Simulation summary

At the a learned potential, on a structure that the potential relaxed and DFT didn't level, Cu2Be3Te2 in P-3m1 shows a volume by a learned potential, on a structure that it relaxed and DFT didn't of 16.32 Å³ per atom, a formation energy by a learned potential, on a structure that it relaxed and DFT didn't of 0.016 eV per atom and an energy above rivals by a learned potential, on a structure that it relaxed and DFT didn't of 347 meV per atom.
At the r²SCAN level, SiBi in P63/mmc shows a volume of 31.8 Å³/atom.
According to r²SCAN, AgPt₂O₂ in Imma has a net moment of 0.00 μB/atom.
According to r²SCAN+U, Ni2SnO4 in Cmmm has a density of 6.34 g/cm³ and an energy above competing phases of 144 meV/atom.
When AgSbS2 (miargyrite, monoclinic, Cc) is measured, the band gap is 1.72 eV (powder, diffuse reflectance spectroscopy). At the HSE06 level, AgSbS2 in Pnma shows a calculated band gap of 1.51 eV.
According to r²SCAN, NaBaMnRuO₆ in F4̄3m has a largest atomic moment of 2.36 μB, a magnetisation of 0.01 T and a lead of parallel spins over the best other order of -202 meV per magnetic atom.
According to a photovoltaic cell's simulation (drift-diffusion, with HSE06's gap and AMSET on r²SCAN's bands), half-Heusler TiRhSb in F4̄3m has a cell efficiency under the laser at 405 nm of 26.9 %, a fill factor under the laser at 405 nm of 83 %, a short-circuit current per watt under the laser at 405 nm of 327 mA/W and an open-circuit voltage under the laser at 405 nm of 0.99 V.
Experimentally, Ga2O3 (C2/m) has a formation enthalpy of -1080 kJ/mol (298 K). According to r²SCAN, α-gallium sesquioxide in R3̄c (spin-restricted) has an energy of formation of -2.07 eV/atom.
According to GGA-PBEsol, Ti₃NbCo₈Al₄ in Pm3̄m has an energy of formation of -0.58 eV/atom.
According to r²SCAN+U+rVV10, NiSbO(PO₄) in P1̄ has a calculated band gap of 3.40 eV.
According to r²SCAN, CaCu₄O₃ in Ima2 has an energy of formation of -1.16 eV/atom.
At the r²SCAN+U level, the (11-20) surface of La2CuGaO6 in R32 shows a surface energy of 1.24 J/m2.
At the r²SCAN level, Y₄Sc₅Zr₂Rh₉B₁₆ in R3̄m shows a volume of 12.7 Å³/atom.
According to r²SCAN, YVNi in P4/nmm has a bulk modulus of 90 GPa.
At the r²SCAN+U level, Ni₂CoMoO₆ in P2/c shows a net moment of 0.00 μB/atom.
According to r²SCAN+rVV10, RbIn₃Al₄Se₈ in P1 has a shear modulus of 14 GPa and a Young's modulus of 35 GPa.
At the r²SCAN level, TiSi₃ in Pmma shows an energy of formation of -0.35 eV/atom.
According to r²SCAN, Ca2GaSnN3 in Pnma has an energy of formation of -0.77 eV/atom.
At the r²SCAN level, BaAuInO₄ in P2/c shows a net moment of 0.00 μB/atom.
At the r²SCAN level, HgBrF₂ in P2₁/c shows a bulk modulus of 10 GPa.
According to r²SCAN, the CaFe₂Si₂ (1 0 3) surface in I4/mmm has a surface energy of 1.33 J/m2.
According to r²SCAN, the (113) surface of Mn6GeSi in P4/mmm has a work function of 4.36 eV.
At the r²SCAN+rVV10 level, Ta₄SiBi₂ in I4/mcm (spin-restricted) shows a volume of 19.5 Å³/atom.
According to B3LYP, perovskite cerium tantalum nitride in Pnma has a calculated least direct gap of 1.55 eV, a calculated band gap with spin-orbit coupling of 1.52 eV, a density of 9.38 g/cm³ and an energy above competing phases of 102 meV/atom.
According to PBEsol+DMFT at 600 K with a fixed double counting, paramagnetic, HfTi in Pm3̄m (double counting: fixed, bands: pbesol, kelvin: 600) has a paramagnet's gap by DMFT of 0.0 eV, a mass enhancement by DMFT of 1.27, an electronic heat capacity coefficient γ by DMFT, per formula unit of 12.1 mJ/(mol K²), a paramagnet's largest lasting local moment along one axis by DMFT of 0.48 μB and a largest instantaneous local moment along one axis by DMFT of 1.71 μB.
According to r²SCAN, Sr₄S₃ in Pm3̄m has a volume of 31.6 Å³/atom.
At the r²SCAN level, Ca3La2MgTa2O12 in P1 shows a net moment of 0.00 μB/atom.
At the r²SCAN+U level, MgMn₂MoO₆ in R3̄ shows a largest atomic moment of 4.13 μB, a magnetisation of 0.00 T and a lead of parallel spins over the best other order of -16 meV per magnetic atom.
At the r²SCAN+rVV10 level, Pt₂SnVSe₆ in P1 (remark: the magnetic order is undecided) shows a largest atomic moment of 1.98 μB, a magnetisation of 0.00 T, a size of the spin polarisation at Fermi level of 0.00 % and a lead of parallel spins over the best other order of -36 meV per magnetic atom.
According to r²SCAN, the MnCu₃Al₄ (101̄1) surface in R3̄m has a work function of 3.92 eV.
At the r²SCAN level, AgAlTi₂O₆ in P2₁/m shows a net moment of 0.00 μB/atom.
According to GGA-PBEsol, LiMgSc5V2N8 in P3m1 (remark: the magnetic order is undecided) has a largest atomic moment of 0.40 μB, a magnetisation of 0.00 T, a size of the spin polarisation at Fermi level of 0.00 % and a lead of parallel spins over the best other order of -2 meV per magnetic atom.